First-principles data

formula  space group  case  theory  remark  result  expt.
cubic PbBaGe$_{2}$O$_{6}$  Fm$\bar{3}$m, No. 225  -  M06-2X  -  calculated minimum direct band gap 5.638 eV  -
Ge6Si5C3  Cm  at 8 GPa  hybrid DFT (HSE06)  doubtful  calculated minimum direct band gap 0.222 eV  -
orthorhombic cadmium beryllium telluride (Cd$_{3}$Be$_{2}$Te$_{5}$)  Imm2, No. 44  -  DD-r2SCANH  -  calculated minimum direct band gap 2.423 eV  -
monoclinic C$_{6}$F$_{4}$Cl$_{2}$  P2$_{1}$/c, No. 14  -  HSE06+D3(BJ)  -  calculated minimum direct band gap 5.016 eV  -
rhombohedral indium gallium aluminum phosphide (In$_{3}$GaAl$_{3}$P$_{7}$)  R3m, No. 160  -1% biaxial strain in the (0001) plane  AM05  -  calculated minimum direct band gap 1.277 eV  -
monoclinic strontium tin oxide (Sr$_{2}$SnO$_{4}$)  P2$_{1}$/c, No. 14  -  hybrid DFT (HSE06)  -  calculated minimum direct band gap 4.100 eV  Sr2SnO4 (Cmce): optical gap = 4.6 eV (roughly, at an unstated temperature, by optical absorption)
orthorhombic lutetium niobium oxide (Lu$_{3}$NbO$_{7}$)  Pnma, No. 62  -  DFT (LDA)  -  calculated minimum direct band gap 2.865 eV  Lu3NbO7 (alloy, Fm-3m): band gap = 3.8 eV (absorption edge in optical transmission)
monoclinic cesium calcium zinc sulfide (Cs$_{2}$CaZn$_{2}$S$_{4}$)  C2/m, No. 12  -  evGW0@PBEsol  -  calculated minimum direct band gap 4.036 eV  -
monoclinic Ba$_{4}$SiI$_{4}$  C2/m, No. 12  -  hybrid DFT (HSE06)  -  calculated minimum direct band gap 0.825 eV  -
tetragonal potassium copper gold chloride (K$_{2}$CuAuCl$_{6}$)  I4/mmm, No. 139  +1.5% biaxial strain in the (001) plane, other dimensions held  hybrid DFT (HSE06)  -  calculated minimum direct band gap 1.345 eV; ΔE vs. the undeformed cell 0.386 meV/atom; mean in-plane stress σ$_{∥}$ (positive = tensile) 0.474 GPa  -
cubic lithium barium bismuth oxide (LiBa$_{4}$Bi$_{3}$O$_{12}$)  Im$\bar{3}$m, No. 229  +2% uniaxial strain along [111], other dimensions held  PBEsol+D3(BJ)  -  calculated minimum direct band gap 0.418 eV  -
CaGe3Te4  Pm  -  evGW0@r2SCAN  -  calculated minimum direct band gap 0.782 eV; median photon energy hν for optical transitions 2.320 eV  -